## Ga3P2As [P3m1, No. 156]
GW (G0W0 from PBE) results
theoretical minimum direct band gap: 1.834 eV

## InGa2Al3N6 [P3m1, No. 156], -2.4% biaxial (10-10) strain at constant perpendicular cell length
PBE+D3 results
theoretical minimum direct band gap: 1.439 eV

## NbRuSb half-Heusler
DFT-LDA results
theoretical minimum direct band gap: 1.380 eV

## HfPtS4 [P2/m, No. 10]
LDA (VWN) results
theoretical minimum direct band gap: 0.796 eV

## SnSiGe2 [P3m1, No. 156], uniaxial strain ε = +2.4% along [1-100]
hybrid DFT (HSE06) results
remark: doubtful: the step to a band edge, which was taken from another method's bands, may not hold here
theoretical minimum direct band gap: 0.241 eV

## MoSSe [P-6m2]
optB88-vdW results
theoretical minimum direct band gap: 0.745 eV

## MgZn2O3 [Imm2, No. 44], external pressure of 15 GPa
mBJ results
theoretical minimum direct band gap: 3.433 eV
experimental value: MgZn2O3 (alloy, P63mc): band gap = 3.99 eV (film, optical transmission)

## LaScTa2O8 [I-4, No. 82]
WC results
theoretical minimum direct band gap: 3.836 eV

## K3Na3Cu6As4 [Cm, No. 8]
PBE+D3 results
theoretical minimum direct band gap: 0.727 eV

## HfZnO3 [R32, No. 155]
hybrid DFT (HSE06) results
theoretical minimum direct band gap: 5.400 eV

## bixbyite diindium trioxide [Ia-3, No. 206], (001) plane strained biaxially by -3%
DFT (r2SCAN) results
theoretical minimum direct band gap: 1.709 eV
experimental value: unstrained In2O3 (cubic, Ia-3): band gap = 2.8 eV

## ZrTiSn2S8, free-standing 2D crystal, biaxially strained in plane by +0.75%
HSEsol results
theoretical minimum direct band gap: 1.814 eV